According to PBE+U, InFe$_{4}$Gd$_{7}$Ge$_{12}$ (P4/m, no. 83) has a largest spin moment on one atom of 6.930 μB. At the LDA level, Na2Te (Fm-3m) shows a volume of 30.1 Å³/atom. Experiment gives it a volume of 32.42 Å³/atom (diffraction). At the PBE level, TiOF (titanium(III) oxyfluoride) (R$\bar{3}$m, no. 166) shows a volume of 10.4 Å³/atom. At the PBE level, Fe$_{2}$PdCo$_{3}$ (P3m1, no. 156) shows a volume of 12.1 Å³/atom. According to PBE, Zr$_{5}$SiN$_{8}$ (R$\bar{3}$m, no. 166) (at 10 GPa) has a calculated smallest direct gap of 0.796 eV. At the PET-OMat-S (machine-learned potential) level, Pd$_{3}$Co$_{3}$FeMn (P4mm, no. 99) shows a volume of 13.1 Å³/atom. According to PET-OMat-S (machine-learned potential), Ni$_{6}$PdMn (P4/mmm, no. 123) has a shear modulus (Hill average) of 79.41 GPa, a Young's modulus (Hill average) of 207.1 GPa, an elastic constant C11 of 309.2 GPa, an elastic constant C12 of 82.58 GPa, an elastic constant C13 of 144.2 GPa and an elastic constant C33 of 225.9 GPa. At the PET-OMAD-S (machine-learned potential) level, Li2SnPbI6 (P4/m) (remark: without LO-TO splitting) shows a highest zone-center phonon frequency of 113 cm-1. According to PBEsol, Nb$_{2}$Ta$_{2}$CN$_{3}$ (Cm, no. 8) has a formation energy of -0.68 eV/atom. According to r2SCAN, WTeO6 (P4mm) (remark: doubtful: it includes the strain energy of another functional's geometry) has a formation energy of -1.57 eV/atom. According to r2SCAN, inverse perovskite InLa$_{3}$N (remark: without LO-TO splitting) has a highest zone-center phonon frequency of 292 cm-1. At the PBEsol level, MoWO$_{6}$ (P4/mmm, no. 123) (at 7.5 GPa) shows a volume of 13.3 Å³/atom. At the PET-OMat-S (machine-learned potential) level, PtCoSi$_{4}$ (R$\bar{3}$m, no. 166) shows a bulk modulus of 152 GPa. According to PBE, TiMoCo2 (Fm-3m) has a net magnetic moment of 0.90 μB/atom. According to PBE, zincite (zinc oxide) has a bulk modulus of 127 GPa. When it is measured, the bulk modulus is 142.4 GPa (wurtzite). According to r2SCAN, CoCr$_{2}$O$_{4}$ (cobalt chromite) (F$\bar{4}$3m, no. 216) (-2.25% biaxial strain in the (111) plane, other dimensions held) has a mean distance to the nearest neighbour of 1.938 Å, a shortest distance from Co to its first shell of neighbours of 1.924 Å and a longest distance from Co to its first shell of neighbours of 1.934 Å. At the PBEsol level, Zr$_{2}$SrBaO$_{6}$ (P4/mmm, no. 123) shows a mean electron effective mass of 0.48 m_e. According to PBEsol, AgMn$_{3}$N (P$\bar{4}$m2, no. 115) (+2% biaxial strain in the (001) plane) has a density of states within about 0.4 eV of the Fermi level of 0.822 states/eV per atom, a largest spin moment on one atom of 3.051 μB, an energy relative to the unstrained cell of 7.425 meV/atom and a mean in-plane stress, positive in tension of 5.121 GPa. Experiment gives unstrained AgMn3N (Pm-3m) an ordered moment of 3.1 μB (for Mn). At the PBE level, MnFe2Ni3 (Pmma) (-1.5% uniaxial strain along [001]) shows a net magnetic moment of 1.73 μB/atom. According to MACE-MPA-0 (machine-learned potential), Cu$_{2}$NiCo$_{2}$ (Imm2, no. 44) has a lowest optical phonon at the zone centre (negative if imaginary) of 105.9 cm⁻¹. According to PBE, CdHgS2 (R3m) has a density of 5.896 g/cm³, a mean distance to the nearest neighbour of 2.579 Å, a lattice constant a of 4.223 Å, a lattice constant c of 20.63 Å and a mean distance from the S site to its 4 nearest neighbours of 2.584 Å. According to PBE, Sr2HfTiO6 (Pmm2) has a mean electron effective mass of 1.73 m_e. According to HSEsol, GaCuBr$_{4}$ (C2/m, no. 12) has a calculated band gap of 1.60 eV. At the LDA level, 3R-MoSSe (at 2 GPa) shows a volume of 17.5 Å³/atom. At the r²SCAN+rVV10 level, W$_{2}$SeTe$_{3}$ (P$\bar{6}$m2, no. 187) (P3m1 order with 15% unlike pairs) shows a hole mass (harmonic mean over directions) of 0.586 m_e and an energy relative to the P3m1 order with 20% unlike pairs of 2.151 meV/atom. According to LDA, Ge8S3Se3Te2 (Pm) has a mean electron effective mass of 0.25 m_e. At the rigid-ion Morse (force field) level, TiZrBa$_{2}$O$_{6}$ (P4/mmm, no. 123) shows a volume of 13.8 Å³/atom. At the LDA+SOC level, Ru$_{2}$TaTi (Fm$\bar{3}$m, no. 225) (remark: doubtful) shows a density of states within about 0.2 eV of the Fermi level of 0.887 states/eV per atom. At the PBEsol level, ZnInAlO4 (Imma) shows a mean electron effective mass of 0.25 m_e. According to optB88-vdW, Mo$_{3}$WSTe$_{7}$ (Pm, no. 6) (+6.75% shear strain between [010] and [001]) has a density of states within about 0.4 eV of the Fermi level of 0.343 states/eV per atom, an energy relative to the unstrained cell of 5.515 meV/atom and a shear stress of 0.872 GPa. According to PBE, NiIrRu$_{2}$ (P2/m, no. 10) (at 10 GPa) has a density of states within about 0.2 eV of the Fermi level of 1.229 states/eV per atom and a mean Fermi velocity of 3.867 10⁵ m/s. According to optB86b-vdW, B2 RuTa has a density of states within about 0.2 eV of the Fermi level of 1.528 states/eV per atom and a mean Fermi velocity of 3.408 10⁵ m/s.